We ran DFT (LDA) on InCsCl2 [Cmcm] and found that its computed energy band gap is 1.55 eV.
Experiment gives PbS (Fm-3m) a band gap of 0.41 eV (direct). When galena (PbS) [Fm-3m] is calculated with WC, the computed energy band gap is 0.37 eV.
Experiment gives unstrained GaAgS2 (chalcopyrite, I-42d) a band gap of 2.55 eV. We ran revTPSS on tetragonal GaAgS2 ((001) plane strained biaxially by +3%, remaining dimensions unchanged) and found that its computed energy band gap is 0.85 eV.
When WMoSe2Te2 [P3m1] (+4.5% shear strain between [11-20] and [0001]) is calculated with HSE06@PBE, the computed energy band gap is 0.97 eV.
When Mg2SSe [P3m1] (under 2 GPa pressure) is calculated with HSE06@PBE, the computed energy band gap is 3.85 eV.
When unstrained Si3N4 (amorphous) is measured, the band gap is 5.0 eV (stoichiometric). We ran HSE06@PBE on β-Si3N4 ((0001) in-plane biaxial strain of -1%) and found that its computed energy band gap is 5.54 eV.
We ran DFT (PBEsol) on Ti2ZrN3 [P-3m1] (under 7.5 GPa pressure) and found that its computed energy band gap is 0.00 eV.
We ran DFT (PBEsol) on W3GeSi5 [Cm] ((001) in-plane biaxial strain of +2.4%) and found that its computed energy band gap is 0.00 eV.
When InAlSb2 [I-42d] (+3% biaxial strain in the (001) plane, other dimensions held) is calculated with GLLB-SC, the computed energy band gap is 0.66 eV.
In experiments on VSi2 (P6422), the band gap is 0 eV (a metal, no gap). When C40 VSi2 [P6422] is calculated with RPBE, the computed energy band gap is 0.00 eV.
In experiments on GeO2 (P42/mnm), the band gap is 4.68 eV (rutile). We ran DFT (PBE) on rutile GeO2 and found that its computed energy band gap is 1.13 eV.
We ran DFT (LDA) on MgSiCSe [R3m] and found that its computed energy band gap is 0.26 eV.
When SnGeO4 [I4_1md] is calculated with HSE06@PBE, the computed energy band gap is 2.45 eV.
When YInAlGaO6 [R3] (-0.5% biaxial strain in the (0001) plane) is calculated with HSE06@PBE, the computed energy band gap is 4.52 eV.
Experimentally, In0.5Ga0.5N (alloy, wurtzite, P63mc) has a band gap of 1.75 eV (film, 295 K, optical absorption). We ran PBE+D3(BJ) on GaInN2 [P-4m2] and found that its computed energy band gap is 0.27 eV.
When unstrained ZnO (adamantine, P63mc) is measured, the band gap is 3.3 eV (300 K). We ran DFT (r2SCAN) on wurtzite ZnO [P63mc] (+1% uniaxial strain along [11-20]) and found that its computed energy band gap is 1.25 eV.
When a two-dimensional structure of MoSSe (uniaxial strain of -1.5% in the sheet plane, transverse to the shortest primitive vector) is calculated with HSE06@PBE, the computed energy band gap is 2.26 eV.
We ran DFT (PBE) on ZrSi2N4 [I-42d] and found that its computed energy band gap is 2.78 eV.
As measured, K2SiF6 (Fm-3m) has an optical gap of 9.6 eV (powder, 7.3 K, exciton peak in synchrotron VUV luminescence excitation spectrum). When cubic K2SiF6 is calculated with BLYP, the computed energy band gap is 7.28 eV.
When ZnCd7Se8 [P3m1] is calculated with GLLB-SC, the computed energy band gap is 1.51 eV.
We ran DFT (PBE) on Ni2Co2FeAl3 [I4mm] (-0.8% uniaxial deformation along [100]) and found that its computed energy band gap is 0.00 eV.
Experimentally, unstrained MgTe (β, wurtzite, P63mc) has a band gap of 3.49 eV (direct). We ran rSCAN on wurtzite MgTe ((0001) in-plane biaxial strain of +0.75%) and found that its computed energy band gap is 2.91 eV.
When alpha-PbCsCl3 is calculated with DFT (PBEsol), the computed energy band gap is 1.76 eV.
When MgCd4O5 [Cm] (at 10 GPa) is calculated with DFT (r2SCAN), the computed energy band gap is 0.57 eV.
When Zr3HfO8 [P-4m2] ((001) in-plane biaxial strain of -3%) is calculated with BLYP, the computed energy band gap is 4.26 eV.
When Zn0.6Mg0.4O (alloy, wurtzite, P63mc) is measured, the optical gap is 4.35 eV (film, 298 K, approximate, excitonic absorption edge, barrier layers, optical transmittance). We ran DFT (PBE) on Zn3Mg2O5 [Cm] (+1.5% uniaxial deformation along [100]) and found that its computed energy band gap is 1.66 eV.
When spinel In2CdO4 ((001) plane strained biaxially by +1.5%, remaining dimensions unchanged) is calculated with DFT (PBEsol), the computed energy band gap is 0.86 eV.
We ran DFT (PBEsol) on BaSnN2C2S2Cl2 [Pm] (+0.8% biaxial strain in the (001) plane) and found that its computed energy band gap is 2.51 eV.
When unstrained SnSe2 (CdI2 type, P-3m1) is measured, the band gap is 0.97 eV (single crystal, 300 K, indirect, forbidden transitions, optical absorption edge). We ran PBE0 on 1T-SnSe2 [P-3m1] (-1.2% biaxial strain in the (0001) plane) and found that its computed energy band gap is 1.67 eV.
When WSn2O5 [C2/m] is calculated with DFT (PBE), the computed energy band gap is 2.08 eV.
When AuCuAg [I4mm] is calculated with DFT (PBEsol), the computed energy band gap is 0.00 eV.
We ran GFN1-xTB (tight binding) on Mo3WS8 [Pmm2] (under 4.5 GPa pressure) and found that its computed energy band gap is 1.29 eV.